## ordered HgS₀.₅Se₀.₅(112̄0) surface (space group P3m1, trigonal), 6.4 Å film
HSEsol results
theoretical bandgap energy: 2.0 eV

## Hf2ZrTiN4 (space group P2/m), neutral Hf-on-Zr antisite, 32-atom cell, from the pure elements
SevenNet-0 (machine-learned potential) results
formation energy: -0.3 eV

## ramsdellite MnO₂
PET-OMat-S (machine-learned potential) results
remark: not the ground state
volume: 11 A^3/atom
experiment: volume = 9.96 Å³/atom (diffraction)

## TiZrN2 (space group R-3m)
DFT-PBE results
density of states within about 0.4 eV of the Fermi energy: 0.413 states/eV per atom